Computed values

In experiments on Nb (Im-3m), the volume is 18.56 Å³/atom (diffraction). According to ADP (force field), Nb in Im-3m has an average volume per atom of 18 Å3/atom.